Calculated properties

## MoRuCo2 (P4/mmm), at the lattice parameters of TaRuCo2
DFT (PBEsol) results
calculated band-gap energy: 0.00 eV

## defect chalcopyrite ZnAl2Te4
DFT (r2SCAN) results
calculated band-gap energy: 2.14 eV

## KH (Fm-3m), at the lattice parameters of RbH
hybrid DFT (HSE06) results
calculated band-gap energy: 4.15 eV

## CuAl (Pm-3m)
DFT (r2SCAN) results
calculated band-gap energy: 0.00 eV
experiment: CuAl (C2/m): band gap = 0 eV (metallic, no gap)

## MgCN2 (R-3m), +2.4% biaxial strain in the (0001) plane
HSE06@PBE results
calculated band-gap energy: 5.25 eV

## zinc-blende CdTe, under biaxial strain of -1% in the (110) plane
hybrid DFT (HSE06) results
calculated band-gap energy: 1.32 eV
experiment: unstrained CdTe (zinc blende, F-43m): band gap = 1.5 eV

## MgZnO2 (R-3m)
GW (G₀W₀@PBE) results
calculated band-gap energy: 4.54 eV
experiment: Mg0.5Zn0.5O (alloy): band gap = 4.5 eV (film, metastable solid solution)

## zinc-blende BeTe, under biaxial strain of +1.2% in the (110) plane
HSEsol results
calculated band-gap energy: 2.48 eV
experiment: unstrained BeTe (zinc blende, F-43m): band gap = 2.8 eV (300 K, indirect, optical reflection)

## ScYAlN3 (P3m1)
PBE0 results
calculated band-gap energy: 2.03 eV

## cubic BP
DFT (r2SCAN) results
calculated band-gap energy: 1.44 eV
experiment: band gap = 2.2 eV (powder, optical spectroscopy)

## TiNb2 (P-3m1), on the lattice of TiW2
DFT (PBEsol) results
calculated band-gap energy: 0.00 eV

## SrHgO2 (R-3m), -0.75% biaxial strain in the (0001) plane
DFT (LDA) results
calculated band-gap energy: 2.25 eV

## beta-NaN3, +1% axial strain in the [0001] direction
HSE06@PBE results
calculated band-gap energy: 5.25 eV

## marcasite-type RuAs2
hybrid DFT (HSE06) results
calculated band-gap energy: 1.09 eV
experiment: optical gap = 0.8 eV (300 K, direct, approximate)

## fcc Ir (Fm-3m)
PBEsol+SOC results
calculated band-gap energy: 0.00 eV
experiment: band gap = 0 eV (fcc, a metal, no gap)

## zinc-blende AlAs
DFT (PBE) results
calculated band-gap energy: 1.50 eV
experiment: band gap = 2.15 eV (zinc blende, 300 K, indirect)

## 3C-SiC (F-43m), strained +1.8% in shear between [001] and [110]
PBE0 results
calculated band-gap energy: 2.88 eV
experiment: unstrained SiC (3C, F-43m): band gap = 2.2 eV (bulk)

## LuPd2Pb (Fm-3m), at the lattice parameters of LuPd2Sn
DFT (LDA) results
calculated band-gap energy: 0.00 eV

## rock-salt CaSe, under biaxial strain of -1.2% in the (001) plane
PBE+D3 results
calculated band-gap energy: 2.00 eV
experiment: unstrained CaSe (NaCl type, Fm-3m): band gap = 3.85 eV (single crystal, 2 K, indirect, X conduction band to Γ valence band)

## LiI (Fm-3m), at 2 GPa
DFT (r2SCAN) results
calculated band-gap energy: 5.07 eV
experiment: LiI (rock salt, Fm-3m) at ambient pressure: band gap = 6.1 eV (mostly low-temperature values)

## CdZn (Fd-3m)
DFT (LDA) results
calculated band-gap energy: 0.00 eV

## BeZnS2 (R3m), +0.5% axial strain in the [0001] direction
GLLB-SC results
calculated band-gap energy: 4.62 eV

## Ni2AgGe (Fm-3m), at the lattice parameters of Ni2AgSn
DFT (LDA) results
calculated band-gap energy: 0.00 eV

## Sb2AlP3 (I-4m2)
DFT (LDA) results
calculated band-gap energy: 0.00 eV

## CaCd2P2 (P-3m1)
HSE06@PBE results
calculated band-gap energy: 1.68 eV
experiment: band gap = 1.58 eV (powder, photoluminescence)

## stishovite (SiO2), P = 2.5 GPa
GW (G₀W₀@PBE) results
calculated band-gap energy: 8.09 eV
experiment: SiO2 (P42/mnm) at ambient pressure: optical gap = 8.75 eV (single crystal, 290 K, optical absorption threshold)

## Si2GeSn (Fmm2), uniaxial ε_[010] = -1.5%, ε_⊥ = 0
optB86b-vdW results
calculated band-gap energy: 0.00 eV

## ZnSiN2 (R-3m), +1.5% axial strain in the [1-100] direction
PBE+D3 results
calculated band-gap energy: 2.19 eV

## Mg2ZnO3 (I4/mmm), +2.25% biaxial strain in the (001) plane
GW (G₀W₀@PBE) results
calculated band-gap energy: 4.29 eV

## CaC2-I (I4/mmm), +1.5% uniaxial strain along [110]
DFT (PBEsol) results
calculated band-gap energy: 1.08 eV

## CsK2Sb (Fm-3m)
GW (G₀W₀@LDA) results
calculated band-gap energy: 1.51 eV
experiment: band gap = 1.0 eV (cubic, AlCu2Mn type, p-type)

## B2 CsCl
PW91 results
calculated band-gap energy: 5.39 eV
experiment: band gap = 8.1 eV